First-principles data

* zirconium disulfide (ZrS2) (Fd-3m): r2SCAN meta-GGA atomic volume 23.8 Å^3/atom
* HfTiN2S (I4mm), +0.5% biaxial strain in the (001) plane: DFT-LDA atomic volume 17.7 Å^3/atom
* PtAuIn2 (P-3m1): OFR2 atomic volume 21.0 Å^3/atom
* CoVO3 (Cmcm): HISS atomic volume 13.9 Å^3/atom
* Sr4Ca2P3At3 (C2/m): DFT (PBEsol) atomic volume 33.0 Å^3/atom
* Ta3Ti2CN4 (P3m1): DFT-LDA (remark: doubtful) atomic volume 10.2 Å^3/atom
* WSe2 (R-3m): rVV10 atomic volume 21.1 Å^3/atom [measured: WSe2 (P63/mmc): volume = 20.15 Å³/atom (diffraction)]
* LaYMn2Ru2P4 (C222): r2SCAN meta-GGA atomic volume 15.8 Å^3/atom
* Ti2CO (I4_1/amd): SevenNet-0 (machine-learned potential) atomic volume 9.9 Å^3/atom
* Ga4AsSb3 (Amm2): MS-PBEl atomic volume 27.8 Å^3/atom
* MgY3GaSi (I4/mmm): DFT (PBEsol) atomic volume 22.9 Å^3/atom
* MoPt2 (Immm), -2% uniaxial strain along [010]: DFT (PBEsol) atomic volume 14.8 Å^3/atom [measured: unstrained MoPt2 (Immm): volume = 15.06 Å³/atom (diffraction)]